[PBEsol+SOC] NiCoAl₄ in P3m1, trigonal: highest spin moment of any atom = 0.627 Bohr magnetons, max. abs. orbital moment on a single atom = 0.028 Bohr magnetons
[PBEsol+D3(BJ)] NaInO₂ in R3̄m, rhombohedral: computed smallest direct gap = 2.243 eV [lab value: optical gap 3.85 eV (from a Tauc plot, at an unstated temperature, by diffuse reflectance, on a powder)]
[r²SCAN+rVV10] MoCo₆Ti₅ in Cmmm, orthorhombic: computed bandgap energy = 0.0 eV
[r²SCAN] Hf2ZrTiO8 in Pmm2: electron effective mass m* = 1.41 m₀
[PBEsol+DMFT] Ni₃PtCu in R3m, rhombohedral, at 2.5 GPa: computed bandgap energy = 0.0 eV
[r²SCAN] Cd₅HgS₅Te in P3m1, trigonal, at 2 GPa: atomic volume = 26 Å3/atom
[HSE06] RhAgPtNiAl₄ in Pmmm, orthorhombic: computed bandgap energy = 0.0 eV
[HSEsol] Ag₂In₂GaSn₃ in C222, orthorhombic, -1% biaxial strain in the (100) plane (remark: doubtful: it relaxed to a cell whose proportions differ from the given one's by over 8%): atomic volume = 22 Å3/atom
[rVV10] C3I3P3 in R-3c, at 3 GPa: electron effective mass m* = 0.51 m₀
[r²SCAN+SOC] Nb₂SSeTe₂ in P3m1, trigonal (remark: doubtful: it includes the strain energy of another functional's geometry): heat of formation = -0.8 eV atom⁻¹
[PET-OMat-S (machine-learned potential)] Hf8FeCoZn2 in I4/mmm: polycrystalline shear modulus in the Voigt-Reuss-Hill approximation = 49.22 GPa, polycrystalline Young's modulus (Hill) = 129.2 GPa, elastic tensor component C11 = 168.7 GPa, elastic tensor component C12 = 96.42 GPa, elastic tensor component C13 = 89.28 GPa, elastic tensor component C33 = 149.8 GPa
[r²SCAN] HgIn₄P₄Se in R3m, rhombohedral: atomic volume = 26 Å3/atom
[PBEsol] AgTeS₂ in Pmn2₁, orthorhombic, +2% biaxial strain in the (010) plane: atomic volume = 24 Å3/atom
[r²SCAN] InGa₆N₄Sb₃ in Cm, monoclinic: density of states N(E) averaged over approximately E_F ± 0.4 eV = 0.220 states/eV per atom
[HSE06] BaCa₃Sn₂Sb₄ in C2, monoclinic, at 1 GPa: computed bandgap energy = 0.0 eV
[HSE06+D3(BJ)] C₂N₂O₂Se in Pnma, orthorhombic, at 1 GPa: computed bandgap energy = 3.1 eV